* Na2LiCoF6 (P21/c): PBE+U cell volume per atom 11.5 A^3/atom
* germanium dioxide (GeO₂) (#141): DFT (r2SCAN) calculated E_g (direct) 3.654 eV [observed: GeO2 (rutile, P42/mnm): band gap = 4.6 eV (single crystal, spectroscopic ellipsometry)]
* ZrNb₅ (#10): DFT (PBE) DOS within ~0.2 eV of E_F 1.508 states/eV per atom
* titanium orthosilicate (TiSiO₄) (#109): DFT (LDA) cell volume per atom 8.9 A^3/atom
* ordered WSe₁.₅S₀.₅, isolated sheet, biaxial in-plane strain ε = +1.2%: DFT (PBE) (remark: doubtful) ionization potential 5.13 eV
* Cd2Zn3Se4Te (Imm2), -3% biaxial strain in the (001) plane: DFT (PBE) cell volume per atom 26.4 A^3/atom
* AuAg₃Sn₄ (#12): DFT (PBEsol) heat of formation -0.01 eV atom⁻¹
* Ba2OTe (P3m1), at 1.5 GPa: DFT (PBE) (remark: without LO-TO splitting) highest Γ-point phonon frequency 323 cm^-1
* ordered SrTi₀.₅Zr₀.₅O₃ (#124): PBE0 calculated E_gap 4.86 eV
* ordered In₀.₁₂₅Ga₀.₆₂₅Al₀.₂₅S (#156), constrained to the InGa₅Al₂Se₈ lattice: PBE0@PBE calculated E_gap 2.14 eV
* ordered Sb₀.₅As₁.₅Ga (#156): DFT (PBEsol) DOS within ~0.2 eV of E_F 0.338 states/eV per atom
* ordered GeZr₀.₅Ti₀.₅O₃ (#25): PBE0 calculated E_gap 3.31 eV
* MgGeP2 (Pna21): DFT (r2SCAN) heat of formation -0.40 eV atom⁻¹
* CoAg₂Al (#156): DFT (PBEsol) lowest zone-center optical phonon frequency (negative if imaginary) 62.65 cm^-1
* ordered MoS₀.₅Se₁.₅ (#10), [010]–[001] shear strain: +3%: r2SCAN+D3(BJ) mean NN distance 2.461 angstrom, minimum first-shell coordination distance d_min of Se 2.518 angstrom, first-shell Se bond distance (max.) 2.534 angstrom
* Fe4SbP (P4mm): PW91 (remark: doubtful: it includes the strain energy of another functional's geometry) heat of formation -0.05 eV atom⁻¹
* Sn₂Ge₇Si₃ (#156): DFT (PBE) heat of formation 0.08 eV atom⁻¹
* copper(II) selenide (CuSe) (#225): AM05 DOS within ~0.2 eV of E_F 0.491 states/eV per atom, average v_F 8.576 10⁵ m/s
* PbTe₂O₅ (#14): PBE+rVV10L (remark: doubtful) electron band mass 0.87 m0
* NbWTi₂O₈ (#71), +4.5% strain applied along the [100] axis: DFT (LDA) DOS within ~0.4 eV of E_F 0.591 states/eV per atom, energy difference ΔE with respect to the unstrained lattice 17.98 meV per atom, applied uniaxial stress (σ > 0 for tension) 11.89 GPa
* ZnSiSe₃ (#161): MACE-MPA-0 (machine-learned potential) (remark: without LO-TO splitting) highest Γ-point phonon frequency 329 cm^-1
* rhombohedral lanthanum aluminate (#167): DFT (PBEsol) (remark: doubtful: it includes the strain energy of another functional's geometry) total energy with respect to the I4/mcm structure -0.17 meV per atom
* Li₄Sr (#194), +1.2% strain applied along the [0001] axis: DFT (PBE) DOS within ~0.4 eV of E_F 0.640 states/eV per atom, energy difference ΔE with respect to the unstrained lattice 0.266 meV per atom, applied uniaxial stress (σ > 0 for tension) 0.166 GPa
* Nb6CP5 (P2/m): DFT (PBEsol) minimum first-shell coordination distance d_min of C 2.149 angstrom, first-shell C bond distance (max.) 2.237 angstrom
* Ni₂CuIn₃ (#65): DFT (r2SCAN) DOS within ~0.2 eV of E_F 0.410 states/eV per atom
* Ge3Si7 (Cm), +2% biaxial strain in the (100) plane: GFN1-xTB (tight binding) (remark: doubtful: the gap is so narrow that the bands may be inverted) electron band mass 0.33 m0
* WSSe (#187), P6̄m2 configuration, 0% heteroatomic pairs: PBE+D3(BJ) lattice parameter a 3.214 angstrom, lattice parameter c 12.46 angstrom, volumetric mass density 8.780 g/cc, mean NN distance 2.473 angstrom
* Li₂BaTa₂O₇ (#139), +0.75% strain applied along the [110] axis: DFT (PBEsol) (remark: doubtful) harmonic average of the effective mass of holes over crystal directions 1.403 m0
* Li₂TiWO₆ (#146), under an applied pressure of 6 GPa: PW91 cell volume per atom 10.2 A^3/atom
* Sr₂TiNbO₆ (#87), uniaxial strain ∥ [100]: +2%, transverse dimensions constant: DFT (r2SCAN) calculated E_gap 0.00 eV
* AuInTe₂ (#160): WC DOS within ~0.2 eV of E_F 0.243 states/eV per atom, average v_F 4.079 10⁵ m/s
* LaY₂LuO₆ (#6): DFT (r2SCAN) calculated E_g (direct) 4.624 eV